Simulation summary

Formula	Space group	Case	Method	Result	lab value
ScInN2	P3m1	at 8 gigapascals	DFT (r2SCAN)	wavenumber of the lowest-lying optical phonon at the Brillouin zone centre (negative if imaginary) 134.1 cm⁻¹; mean phonon thermal conductivity κ_ph at a temperature of 300 K 52.82 W m-1 K-1; κ_ph(300 K) perpendicular to the c axis 57.50 W m-1 K-1; c-axis lattice thermal conductivity at 300 K 43.46 W m-1 K-1; orientation-averaged phonon thermal conductivity at 300 K for isotopically pure material 53.02 W m-1 K-1	-
Ti4N	Cmmm	-	DFT-PBEsol	wavenumber of the lowest-lying optical phonon at the Brillouin zone centre (negative if imaginary) 64.51 cm⁻¹	-
wurtzite boron arsenide	-	-	DFT-PBEsol	wavenumber of the lowest-lying optical phonon at the Brillouin zone centre (negative if imaginary) 130.2 cm⁻¹; ε_∞ (isotropic average) 9.716; mean phonon thermal conductivity κ_ph at a temperature of 300 K 928.5 W m-1 K-1; κ_ph(300 K) perpendicular to the c axis 990.9 W m-1 K-1; c-axis lattice thermal conductivity at 300 K 803.8 W m-1 K-1; orientation-averaged phonon thermal conductivity at 300 K for isotopically pure material 1053 W m-1 K-1	BAs (F-43m): thermal conductivity = 1160 W/(m K) (295 K, time-domain thermoreflectance); BAs (zincblende, F-43m): thermal conductivity = 1300 W/(m K) (single crystal, 298 K), thermal conductivity = 11.4 W/(cm K)
La2BiAs	R-3m	-	PET-OMAD-S (machine-learned potential)	wavenumber of the lowest-lying optical phonon at the Brillouin zone centre (negative if imaginary) 71.69 cm⁻¹	-
AlNiP	P-6m2	keeping the MgNiP lattice	DFT-PBEsol	wavenumber of the lowest-lying optical phonon at the Brillouin zone centre (negative if imaginary) 58.27 cm⁻¹	-
Pt3TeSSe4	P3m1	-1% equibiaxial strain in (0001)	r²SCAN+D3(BJ)	wavenumber of the lowest-lying optical phonon at the Brillouin zone centre (negative if imaginary) 23.10 cm⁻¹	-
RaAl2Br6	R3	keeping the RaGa2Br6 lattice	rVV10	wavenumber of the lowest-lying optical phonon at the Brillouin zone centre (negative if imaginary) 26.38 cm⁻¹	-
CaMgAsBr	P4/nmm	-	DFT-PBEsol	wavenumber of the lowest-lying optical phonon at the Brillouin zone centre (negative if imaginary) 14.87 cm⁻¹; ε_∞ (isotropic average) 8.153; long-wavelength index of refraction (isotropic average) 2.855; optical anisotropy Δn (n_e − n_o) -0.330	-